Calculated properties

According to DFT (LDA), arsenic substituting for selenium (AsSe) (site 2 of 3) in ordered CdS0.25Se0.75 [Cm, monoclinic] (doped with 16.7% arsenic) has a lattice parameter a of 15.70 Å, a b-axis length of 4.147 Å, a lattice constant c of 7.314 Å, a ⟨d⟩ from the doped site to its 4 NNs of 2.551 Å and a volume change per atom of -0.440 %.
According to DFT-PBE, ZrGeO4 [I-4m2, tetragonal] has a lattice parameter a of 3.860 Å, a lattice constant c of 10.32 Å, a volumetric mass density of 4.919 g/cm^3, an average distance from each atom to its closest neighbor of 1.952 Å and a shortest interatomic distance d_min of 1.909 Å.
At the DFT-PBE level, zinc substituting for lithium (ZnLi) in LiNbWO6 [R3, rhombohedral] (on 1 of 4 sublattice sites) shows a lattice parameter a of 5.248 Å, a lattice constant c of 13.66 Å, a ⟨d⟩ from the doped site to its 6 NNs of 2.250 Å and a volume change per atom of -0.667 %.
In experiments on Li4NH (I41/a), a = 4.877, c = 9.877 Å (293 K, diffraction). At the DFT (r2SCAN) level, Li4NH [I4_1/a, tetragonal] shows a lattice parameter a of 4.832 Å and a lattice constant c of 9.833 Å.
At the DFT-PBE level, tin substituting for aluminum (SnAl) (11-fold site) in Cu2Al3 [P-3m1, trigonal] (doped with 5.56% tin) shows a lattice parameter a of 4.169 Å, a lattice constant c of 5.129 Å, a ⟨d⟩ from the doped site to its 11 NNs of 2.862 Å and a volume change per atom of 2.507 %.
At the DFT-PBE level, SnGe3 [P3m1] shows a lattice parameter a of 4.235 Å and a lattice constant c of 13.86 Å.
According to DFT-PBEsol, germanium substituting for antimony (GeSb) (site 3 of 3) in In4Al2As3Sb3 [P3m1, trigonal] (on 1 of 9 sublattice sites) has a lattice parameter a of 4.351 Å, a lattice constant c of 21.34 Å, a ⟨d⟩ from the doped site to its 4 NNs of 2.506 Å and a volume change per atom of -1.524 %.
At the DFT-PBE level, AgCoGaO3 [Pmn2_1, orthorhombic] shows a lattice parameter a of 4.002 Å, a b-axis length of 3.383 Å, a lattice constant c of 10.65 Å, a volumetric mass density of 6.554 g/cm^3, an average distance from each atom to its closest neighbor of 2.017 Å and a mean Ga–neighbor distance (5 nearest neighbors) of 1.970 Å.
According to DFT-PBE, In substituting for Sn (site 3 of 3) in Ge5Sn3 [P3m1] (16.7% In) has a lattice parameter a of 4.286 Å, a lattice constant c of 14.26 Å, a ⟨d⟩ from the doped site to its 4 NNs of 2.722 Å and a volume change per atom of -0.084 %.
Experimentally, CsAlO2 (Fd-3m) has a = 8.098 Å (diffraction). According to DFT (LDA), CsAlO2 [Fd-3m, cubic] has a lattice parameter a of 8.059 Å.
At the DFT-PBEsol level, tin substituting for antimony (SnSb) (next to 4 Al) in Al4B2As3Sb3 [P3m1, trigonal] (on 1 of 9 sublattice sites) shows a lattice parameter a of 3.935 Å, a lattice constant c of 20.02 Å, a ⟨d⟩ from the doped site to its 4 NNs of 2.570 Å and a volume change per atom of -0.399 %.
In the lab, BaFe2S3 (Cmcm) shows a = 8.778, b = 11.233, c = 5.288 Å (orthorhombic two-leg ladder structure, single crystal, 300 K, single-crystal X-ray diffraction, on the paper's own axes). At the DFT-PBEsol level, BaFe2S3 [Cmcm, orthorhombic] shows a lattice parameter a of 8.588 Å, a b-axis length of 10.37 Å, a lattice constant c of 5.120 Å, a volumetric mass density of 5.028 g/cm^3, an average distance from each atom to its closest neighbor of 2.318 Å and a mean Ba–neighbor distance (18 nearest neighbors) of 3.519 Å.